Computed values

Formula  Symmetry  Case  Theory  Remark  Result  expt.
PtSn4-type IrSn₄  -  biaxial ε_∥ = +1.5%, (001) plane  DFT (PBE)  -  average DOS within approximately ±0.2 eV of the Fermi level 0.377 states/eV per atom  -
Si₄VW  Cmmm  -  DFT (PBEsol)  -  average DOS within approximately ±0.2 eV of the Fermi level 0.326 states/eV per atom  -
GaSbSeTe₂  Imm2  -  DFT (PBE)  -  average DOS within approximately ±0.2 eV of the Fermi level 0.457 states/eV per atom  -
TaReSe4  P-6m2  -  DFT (PBE)  -  average DOS within approximately ±0.2 eV of the Fermi level 0.772 states/eV per atom  -
GaInSeTe₂  -  nanosheet  DFT (PBE)  doubtful: the cell's symmetry or starting geometry may have kept it from a lower structure  average DOS within approximately ±0.2 eV of the Fermi level 0.216 states/eV per atom  -
S₂Se₂TaW  P3m1  biaxial ε_∥ = +3%, (0001) plane  PBE+D3(BJ)  -  average DOS within approximately ±0.2 eV of the Fermi level 0.436 states/eV per atom; strain energy per atom 24.99 meV atom⁻¹; ⟨σ_∥⟩ (tension positive) 6.726 GPa  -
Ni3Cu3Si2  Pmm2  -  DFT-LDA  -  average DOS within approximately ±0.2 eV of the Fermi level 0.482 states/eV per atom  -
ClHHfO  Pmm2  -  DFT-LDA  -  average DOS within approximately ±0.2 eV of the Fermi level 0.609 states/eV per atom; average electron speed at the Fermi level 2.565 10⁵ m/s  -
MoPt  P3̄m1  constrained to the MoRu lattice  optB88-vdW  -  average DOS within approximately ±0.2 eV of the Fermi level 1.100 states/eV per atom  -
InScO3  Pm-3m  on the lattice of InAlO3  revTPSS  -  average DOS within approximately ±0.2 eV of the Fermi level 0.289 states/eV per atom  -
Sn5Ge4Si  Cm  +2% uniaxial strain along [010]  revTPSS  -  average DOS within approximately ±0.2 eV of the Fermi level 0.076 states/eV per atom; strain energy per atom 2.503 meV atom⁻¹; axial stress under uniaxial loading (tensile positive) 1.438 GPa  -
GePbRu₆  P6̄m2  -  DFT (PBE)  -  average DOS within approximately ±0.2 eV of the Fermi level 1.357 states/eV per atom; spin polarization around the Fermi energy -6.37 %; maximum spin magnetic moment on a single atom 0.515 μB  -
ordered W₀.₅Mo₀.₅N  Imm2  -  DFT (PBE)  -  average DOS within approximately ±0.2 eV of the Fermi level 0.532 states/eV per atom; average electron speed at the Fermi level 5.787 10⁵ m/s  -
IrMn₆N₂Ni  P4/mmm  at 2.5 GPa  r2SCAN meta-GGA  -  average DOS within approximately ±0.2 eV of the Fermi level 1.167 states/eV per atom  -
niobium-tin  Pm3̄m  -  DFT (PBEsol)  -  average DOS within approximately ±0.2 eV of the Fermi level 0.998 states/eV per atom  -
cobalt monosilicide  P6₃/mmc  -  DFT (PBEsol)  -  average DOS within approximately ±0.2 eV of the Fermi level 0.492 states/eV per atom; average electron speed at the Fermi level 5.451 10⁵ m/s; G_Hill 47.00 GPa; Hill-averaged Young's modulus 130.7 GPa; energy relative to the P213 phase 279.8 meV atom⁻¹  -
BrCuMgSb  P4/mmm  -  DFT (PBE)  -  average DOS within approximately ±0.2 eV of the Fermi level 0.610 states/eV per atom; average electron speed at the Fermi level 4.409 10⁵ m/s  -
ordered Sb₀.₅P₁.₅Al  P3m1  -  DFT (PBEsol)  -  average DOS within approximately ±0.2 eV of the Fermi level 0.292 states/eV per atom  -
Al₃Cu₂  P3̄m1  biaxial ε_∥ = +1.6%, (0001) plane  r2SCAN meta-GGA  -  average DOS within approximately ±0.2 eV of the Fermi level 0.230 states/eV per atom; strain energy per atom 6.538 meV atom⁻¹; ⟨σ_∥⟩ (tension positive) 4.258 GPa  -
C₂NbSi₂TiZr₂  Pmm2  ε_biax = +1.6% in the (010) plane, all other strains zero  DFT (PBEsol)  -  average DOS within approximately ±0.2 eV of the Fermi level 0.555 states/eV per atom; strain energy per atom 7.905 meV atom⁻¹; ⟨σ_∥⟩ (tension positive) 5.146 GPa  -
InLiO  P4/mmm  biaxial ε_∥ = -2.25%, (001) plane  DFT (PBEsol)  -  average DOS within approximately ±0.2 eV of the Fermi level 0.144 states/eV per atom; strain energy per atom 7.764 meV atom⁻¹; ⟨σ_∥⟩ (tension positive) -4.048 GPa  -
Pb5C3Ge2  P3m1  at 3 GPa  DFT-LDA  -  average DOS within approximately ±0.2 eV of the Fermi level 0.289 states/eV per atom  -
C₃Ta₂V  P6̄  constrained to the Ta₂VN₃ lattice  r2SCAN+rVV10  -  average DOS within approximately ±0.2 eV of the Fermi level 0.526 states/eV per atom  -
LuPrSn6  P4/mmm  -  DFT (PBE)  -  average DOS within approximately ±0.2 eV of the Fermi level 0.934 states/eV per atom; spin polarization around the Fermi energy 44.37 %; maximum spin magnetic moment on a single atom 2.097 μB  -
NaSn  P4/mmm  -  revPBE  -  average DOS within approximately ±0.2 eV of the Fermi level 0.479 states/eV per atom; average electron speed at the Fermi level 9.967 10⁵ m/s  -
double perovskite Ba₂CoMoO₆  -  -  r2SCAN+rVV10  -  average DOS within approximately ±0.2 eV of the Fermi level 0.476 states/eV per atom; spin polarization around the Fermi energy -100 %; maximum spin magnetic moment on a single atom 2.714 μB  ordered moment = 2 μB (for Co, 4 K, neutron diffraction)
In₃NSb₂  Immm  -  DFT-LDA  -  average DOS within approximately ±0.2 eV of the Fermi level 0.329 states/eV per atom  -
MoN₂Nb  P4/mmm  -  DFT (PBEsol)  -  average DOS within approximately ±0.2 eV of the Fermi level 0.602 states/eV per atom; average electron speed at the Fermi level 5.715 10⁵ m/s  -
CoGeMnNi  F4̄3m  -  DFT (PBE)  -  average DOS within approximately ±0.2 eV of the Fermi level 0.924 states/eV per atom; average electron speed at the Fermi level 2.895 10⁵ m/s; spin polarization around the Fermi energy -46.06 %; maximum spin magnetic moment on a single atom 3.309 μB  -
HfMoCN  R3m  -  r2SCAN meta-GGA  -  average DOS within approximately ±0.2 eV of the Fermi level 0.380 states/eV per atom; average electron speed at the Fermi level 5.236 10⁵ m/s  -
Au₃Sn  Pm3̄m  -  r2SCAN meta-GGA  -  average DOS within approximately ±0.2 eV of the Fermi level 0.345 states/eV per atom  -
tetragonal tungsten disilicide  I4/mmm  -  r2SCAN meta-GGA  doubtful  average DOS within approximately ±0.2 eV of the Fermi level 0.067 states/eV per atom  -